formula & space group & system & measured & method & remark & result \\
\hline
SrSi (strontium silicide) & R$\bar{3}$m, rhombohedral & lattice fixed to that of SrAl & - & DFT (r2SCAN) & - & average DOS within approximately ±0.2 eV of the Fermi level 0.574 states/eV per atom; ⟨v$_F$⟩ 5.767 10⁵ m/s; polarization-averaged intraband plasma energy 4.591 eV; basal-plane Drude plasma energy ħω_p 5.537 eV; bulk resistivity × MFP, directional mean 16.18 10⁻¹⁶ Ω m²; basal-plane ρλ 11.31 10⁻¹⁶ Ω m² \\
Cd3Hg2Zn2Te7 & R3m & - & - & DFT (r2SCAN) & - & average volume per atom 33.4 Å³/atom \\
Nb-Co-Ni compound Nb$_2$CoNi$_5$ & C222, orthorhombic & - & - & MACE-MPA-0 (machine-learned potential) & - & average volume per atom 12.5 Å³/atom \\
Na3TeF & Pm-3m & +2.4% uniaxial strain along [111] & - & DFT (PBEsol) & - & average volume per atom 20.6 Å³/atom \\
Zr3Ti3AgIn & R3 & - & - & r2SCAN+D3(BJ)-ATM & - & average DOS within approximately ±0.4 eV of the Fermi level 1.011 states/eV per atom; formation energy referenced to the Pm$\bar{3}$ phases of Zr$_6$AgIn and Ti$_6$AgIn 28.95 meV atom⁻¹ \\
AlMn$_2$B$_2$ MAB phase & - & +3% (001) biaxial strain & - & DFT (r2SCAN) & - & total magnetic moment per atom 0.29 μB per atom \\
CaHgF$_4$ (calcium mercury fluoride) & P4/mmm, tetragonal & - & - & HSE12s & - & calculated E$_g$ 4.86 eV \\
Al$_5$InN$_4$As$_2$ & R3, rhombohedral & - & - & DFT-LDA & - & directionally averaged hole effective mass (harmonic mean) 0.571 m₀ \\
IrB$_2$ (iridium boride) & Pmmn, orthorhombic & - & - & r2SCAN+D3(BJ)+SOC & - & average volume per atom 9.4 Å³/atom \\
GaBr$_2$I & P6$_3$/mmc, hexagonal & -1.5% (11$\bar{2}$0) biaxial strain & - & mTASK & - & calculated direct gap E$_g$,dir 2.031 eV \\
Al$_7$As$_5$Sb$_2$ & R3m, rhombohedral & - & - & GFN1-xTB (tight binding) & - & average volume per atom 22.7 Å³/atom \\
TiTaGe (titanium tantalum germanide) & I4/mmm, tetragonal & - & - & WC & - & average DOS within approximately ±0.2 eV of the Fermi level 0.573 states/eV per atom \\
Ba$_3$Na$_3$AsSb$_2$ & P$\bar{6}$2m, hexagonal & - & - & hybrid DFT (HSE06) & - & average volume per atom 33.9 Å³/atom \\
PtTe2 & I4/mmm & - & PtTe2 (P-3m1): formation enthalpy = -81 kJ/mol, or -0.28 eV/atom (powder, 298.15 K, calorimetry) & r2SCAN+rVV10 & - & ΔE$_f$ 0.17 eV per atom \\
ordered Mg$_{0.25}$Hg$_{0.75}$O & Cmmm, orthorhombic & - & - & hybrid DFT (HSE06) & doubtful: it includes the strain energy of another functional's geometry & ΔE$_f$ -0.69 eV per atom \\
Mn-Cu compound MnCu$_5$ & Cmmm, orthorhombic & - & - & PBEsol+DMFT & - & maximum long-time d-shell magnetic moment in the paramagnetic phase 3.578 μB; max. instantaneous d moment 3.698 μB \\